DFT results

We ran SCAN on plattnerite (lead dioxide) and found that its mean atomic volume is 14.1 Å3/atom. In experiments on PbO2 (P42/mnm), the volume is 13.88 Å³/atom (diffraction).
We ran r²SCANh on B2 CuSc and found that its E$_{form}$ is -0.26 eV per atom.
When PbBi2S4 [Pnma] is calculated with DFT-LDA, the C$_{33}$ is 95.6 GPa, the C$_{44}$ is 41.0 GPa and the C$_{66}$ is 29.3 GPa.
We ran PBE+D3 on europium monoxide [Fm$\bar{3}$m] and found that its a is 5.012 Å. In experiments on it, a = 5.141 Å.
When orthorhombic sodium tetrafluoroborate is calculated with LAK, the E$_{form}$ is -3.20 eV per atom. Experimentally, it has a formation enthalpy of -1845 kJ/mol (298 K, Kubaschewski's thermochemical tables).
We ran PBE0 on Ba$_4$NaSb$_3$O$_{12}$ [Im$\bar{3}$m] and found that its mean atomic volume is 14.2 Å3/atom. In the lab, it shows a volume of 14.18 Å³/atom (298 K, diffraction).
We ran revTPSS on 1T-chromium ditelluride and found that its E$_{form}$ is -0.22 eV per atom.
When Cu$_3$Ba$_2$O$_4$Cl$_2$ [I4/mmm] is calculated with PBE0, the magnetic moment is 0.09 Bohr magnetons per atom.
When Cu3SbSe3 [Pnma] is calculated with rev-vdW-DF2, the mean atomic volume is 20.6 Å3/atom. When Cu3SbSe3 (Pnma) is measured, the volume is 20.70 Å³/atom (diffraction).
We ran revPBE+D3 on Sc2Al [P63/mmc] and found that its Sc spin magnetic moment m$_s$ is 0.00 μ_B.
We ran PET-OMat, Reuss's bound at 300 K, on a structure that the potential relaxed and DFT didn't on titanium tin carbide MAX phase and found that its bulk modulus is 123 GPa. Experimentally, it has a bulk modulus of 152 GPa (211 MAX phase, hexagonal, powder, 300 K, high-pressure synchrotron XRD in DAC).
We ran RPBE on L12 Pd$_3$La and found that its a is 4.275 Å. In experiments on Pd3La (Pm-3m), a = 4.233 Å (ordered Cu3Au type).
When the thallium copper tin sulfide Tl$_2$Cu$_2$SnS$_4$ [Ibam] is calculated with HSE06 hybrid DFT, the calculated smallest valence-to-conduction band separation at the same k-point is 1.75 eV.
We ran PBE0 on B1 lithium bromide and found that its electronic contribution to the dielectric constant is 3.23. In experiments on it, the electronic permittivity is 3.2 (table mostly at 300 K).
When Tl$_6$SI$_4$ [P4/mnc] is calculated with DFT (PBEsol), the mean atomic volume is 35.6 Å3/atom. Experiment gives it a volume of 36.69 Å³/atom (293 K, diffraction).
When Cd$_4$As$_2$I$_3$ [Pa$\bar{3}$] is calculated with RPBE, the E$_{form}$ is -0.36 eV per atom.